Computed values

[PBEsol] cubic Mg3ZnSe4 (space group No. 215): bulk modulus = 52 GPa
[PET-OMAD-S (machine-learned potential)] cadmium thiogallate (CdGa2S4): volume = 22.2 Å³/atom [lab value: volume 22.37 Å³/atom (diffraction)]
[PBEsol] cubic Li2AgSn (space group No. 216) (remark: without LO-TO splitting): highest zone-center phonon = 345 cm-1
[PW91] tetragonal bismuth oxyselenide (space group No. 139), +0.75% (001) biaxial strain: electron effective mass = 0.16 m_e [lab value: unstrained Bi2O2Se (I4/mmm): electron mass 0.13 m_e (in the basal plane, Shubnikov-de Haas oscillations)]
[PBEsol] rock-salt strontium sulphide: mean lattice thermal conductivity at 300 K = 12.75 W/(m K), mean lattice thermal conductivity at 300 K with a single isotope of each element = 12.87 W/(m K)
[PBEsol] CuAu-ordered Ga2SbAs (space group No. 115): transverse speed of sound in a polycrystal = 2.546 km/s, elastic Debye temperature = 285.8 K
[PBEsol] CuAu-ordered GaAlN2, +1.6% (001) biaxial strain: electron effective mass = 0.25 m_e
[PBE] Si2N (space group P42/mnm): density of states within about 0.2 eV of the Fermi level = 0.255 states/eV per atom
[r2SCAN] hexagonal zirconium dialuminide (space group No. 191): formation energy = -0.49 eV/atom [lab value: ZrAl2 (P63/mmc): formation enthalpy -40.8 kcal/mol (298 K)]
[MACE-MPA-0 (machine-learned potential)] tungsten, +2% (111) biaxial strain: volume = 16.4 Å³/atom [lab value: unstrained W (Im-3m): volume 15.85 Å³/atom (298 K, diffraction)]
[PBE] VSc (space group Pm-3m) (remark: not the ground state): magnetic moment = 1.68 μB/atom
[PBE] hexagonal WSiC2 (space group No. 186) (remark: doubtful: it includes the strain energy of another functional's geometry): formation energy = 0.28 eV/atom
[r2SCAN] cubic potassium auride oxide (space group No. 221), -0.5% (001) biaxial strain: density = 3.868 g/cm³, mean distance to the nearest neighbour = 2.820 Å, shortest distance from K to its first shell of neighbours = 2.601 Å, longest distance from K to its first shell of neighbours = 2.619 Å, strain normal to the (001) plane = 0.178 %
[TPSS] rhombohedral PtSnO2 (space group No. 166), at the lattice parameters of PtCoO2: calculated band gap = 0.00 eV
[PET-OMat-S (machine-learned potential)] rhombohedral Ca2PBr (space group No. 166): bulk modulus = 34 GPa
[LAK] TiWAlC (space group P-6m2): density of states within about 0.2 eV of the Fermi level = 0.542 states/eV per atom
[r2SCAN] D022 titanium trialuminide: resistivity from phonons at 300 K (in the basal plane) = 9.233 μΩ cm, electron-phonon coupling constant λ = 0.169, electrons' mean free path at 300 K = 16.05 nm [lab value: TiAl3 (I4/mmm): resistivity 20 μΩ cm (film, approximate value)]
[AM05] spinel magnesium orthogermanate, +2.25% (001) biaxial strain: electron effective mass = 0.30 m_e
[PBEsol] hcp lithium metal (space group No. 194): density = 0.570 g/cm³, mean distance to the nearest neighbour = 3.056 Å, lattice constant a = 3.059 Å, lattice constant c = 4.987 Å, mean distance from Li to its 12 nearest neighbours = 3.057 Å [lab value: density 0.544 g/cm³ (hcp, 78 K, X-ray diffraction), a = 3.111 Å (β (A3, hcp), below 78 K)]
[LDA] rhombohedral TaHfC2 (space group No. 166): volume = 11.3 Å³/atom
[PBE] tetragonal MgPbS2 (space group No. 123) (remark: doubtful: it includes the strain energy of another functional's geometry): energy of mixing from PbS and MgS in the Fm-3m structure = 177.1 meV/atom
[HSE06@PBE] InGa3As4 (space group I-42m): calculated smallest direct gap = 0.851 eV [lab value: In0.25Ga0.75As (alloy, F-43m): band gap 1.18 eV (film, strained on GaAs, optical measurement)]
[optB88-vdW] rock-salt lanthanum monosulfide, +1% (001) biaxial strain: density of states within about 0.2 eV of the Fermi level = 0.507 states/eV per atom, mean Fermi velocity = 8.052 10⁵ m/s, energy relative to the unstrained cell = 3.547 meV/atom, mean in-plane stress, positive in tension = 2.115 GPa
[PBEsol] laurite (ruthenium disulphide) (remark: without LO-TO splitting): highest zone-center phonon = 438 cm-1
[PET-OMAD-S (machine-learned potential)] PdS (space group P42/mmc): formation energy = -0.41 eV/atom [lab value: PdS (P42/m): formation enthalpy -75 kJ/mol]
[PET-MAD-S 1.6 (machine-learned potential)] tetragonal sodium zinc antimonide (space group No. 129), at p = 3 GPa: volume = 22.2 Å³/atom [lab value: NaZnSb (P4/nmm) at ambient pressure: volume 24.61 Å³/atom (diffraction)]
[PBEsol] CsCl-type ScAg, at p = 7.5 GPa: lattice constant a = 3.305 Å, density = 7.031 g/cm³, mean distance to the nearest neighbour = 2.862 Å, shortest distance from Ag to its first shell of neighbours = 2.862 Å, longest distance from Ag to its first shell of neighbours = 2.862 Å, change in volume = -6.695 % [lab value: ScAg (CsCl type, Pm-3m) at ambient pressure: a = 3.412 Å (298 K)]
[PBEsol] cubic Al4SbAs3 (space group No. 215): hole mass (harmonic mean over directions) = 0.196 m_e, shear modulus (Hill average) = 35.93 GPa, Young's modulus (Hill average) = 91.34 GPa, highest zone-centre vibration of the computed cell = 381.7 cm⁻¹, energy of mixing from AlAs and AlSb in the F-43m structure = 27.30 meV/atom, Poisson's ratio (Hill average) = 0.271
[PET-OMAD-S (machine-learned potential)] cubic ScNi (space group No. 221) (remark: without LO-TO splitting): highest zone-center phonon = 201 cm-1
[MACE-MPA-0 (machine-learned potential)] tetragonal TiTaB2 (space group No. 123): volume = 11.8 Å³/atom
[PBE] tetragonal MoTaW2 (space group No. 123): volume = 16.5 Å³/atom
[PBEsol] rhombohedral sodium azide, at p = 10 GPa: lowest optical phonon at the zone centre (negative if imaginary) = 156.7 cm⁻¹